Simulation summary

## Mn3BeTe4 [No. 8]
r2SCAN meta-GGA results
net magnetization: 0.00 μB/atom

## Ni3PtO6 [No. 146], ε_biax = +3% in the (0001) plane
PBEsol+SOC results
net magnetization: 0.00 μB/atom

## TiCrSiC3 [No. 156]
r²SCAN+SOC results
net magnetization: 0.33 μB/atom

## Zr2VAl3 [R-3m], +2.4% uniaxial strain along [0001], other dimensions held
HSE06 hybrid DFT results
net magnetization: 0.30 μB/atom

## RhNaF6 [No. 148]
r²SCAN+D3(BJ) results
net magnetization: 0.25 μB/atom

## CoCu2In2 [P3m1], on the lattice of CoAu2In2
r2SCAN meta-GGA results
net magnetization: 0.38 μB/atom

## MoRb2Cl4Br2 [No. 139]
DFT-LDA results
net magnetization: 0.22 μB/atom

## GaAl3Mn2Ti2 [No. 107]
DFT (PBEsol) results
net magnetization: 0.60 μB/atom

## Ir3Fe [No. 166]
BLYP results
net magnetization: 0.74 μB/atom

## VZrHf2N4 [No. 47]
TM results
remark: doubtful: the run may have ended in a false, metastable or unconverged electronic or spin state
net magnetization: 0.00 μB/atom

## CrRh2Pt [C2/m]
r2SCAN meta-GGA results
net magnetization: 0.50 μB/atom

## RuIrMn2Y2Ge4 [No. 21]
HSE06 hybrid DFT results
net magnetization: 0.69 μB/atom

## D022 Pt3V, ε_biax = +2% in the (100) plane
r2SCAN meta-GGA results
net magnetization: 0.27 μB/atom
lab value: unstrained Pt3V (I4/mmm): saturation moment per atom 0.025 μB (4.2 K, high-field magnetization to 150 kOe)

## AgMnInS3 [P1]
DFT-LDA results
net magnetization: 0.00 μB/atom

## D019 Fe3Ga [P63/mmc], +1.6% biaxial strain in the (10-10) plane
optB86b-vdW results
net magnetization: 1.62 μB/atom

## RhRbF6 [No. 166]
SCAN+rVV10 results
net magnetization: 0.25 μB/atom

## manganese(II) sulfide (MnS) [No. 36]
PBEsol+SOC results
net magnetization: 0.00 μB/atom

## Mg2TaTi [No. 123], constrained to the TiTaIn2 lattice
r2SCAN meta-GGA results
net magnetization: 0.30 μB/atom

## Ga3Co4Mn [No. 166], ε_biax = -2.4% in the (0001) plane
DFT (PBEsol) results
net magnetization: 0.55 μB/atom

## Cu3As2O8 [No. 2]
r2SCAN meta-GGA results
remark: not the ground state
net magnetization: 0.23 μB/atom

## Fe5Ga [Cmmm], -1.6% biaxial strain in the (001) plane
DFT-LDA results
net magnetization: 1.81 μB/atom

## Cu3BaO4 [No. 65], under uniaxial strain of +1.5% in the [001] direction
sX-LDA results
remark: doubtful
net magnetization: 0.12 μB/atom

## dimanganese antimonide (Mn2Sb) [No. 129]
DFT (PBEsol) results
remark: not the ground state
net magnetization: 1.61 μB/atom
lab value: saturation moment per atom 0.624 μB (Cu2Sb (C38) type, extrapolated to 0 K, magnetization)

## MnIn2 [P4/mmm]
DFT-LDA results
net magnetization: 0.85 μB/atom

## Sr2MnO4 [I4/mmm]
r2SCAN meta-GGA results
remark: not the ground state
net magnetization: 0.43 μB/atom

## Ni2AuSi [P4/mmm], on the lattice of Ni2AuGa
DFT (PBEsol) results
remark: doubtful
net magnetization: 0.00 μB/atom

## Pd2V [No. 63]
BLYP results
net magnetization: 0.23 μB/atom

## RuNdSi3 [No. 107]
PBEsol+SOC results
net magnetization: 0.64 μB/atom

## inverse Heusler GaCoTi2
HSE06 hybrid DFT results
remark: doubtful
net magnetization: 0.51 μB/atom

## alpha-cobalt [No. 194]
WC results
net magnetization: 1.56 μB/atom
lab value: saturation moment per atom 1.72 μB (bulk)

## Mn2CoAl [F-43m], +1.5% shear strain between [110] and [001]
optB86b-vdW results
remark: doubtful: the run may have ended in a false, metastable or unconverged electronic or spin state
net magnetization: 1.66 μB/atom
lab value: unstrained Mn2CoAl (F-43m): saturation moment per atom 0.515 μB (polycrystal, 5 K, SQUID VSM magnetisation)

## Ba2V2Se2OF2 [I4/mmm], -1.5% uniaxial strain along [100]
r²SCAN+D3(BJ) results
remark: not the ground state
net magnetization: 0.67 μB/atom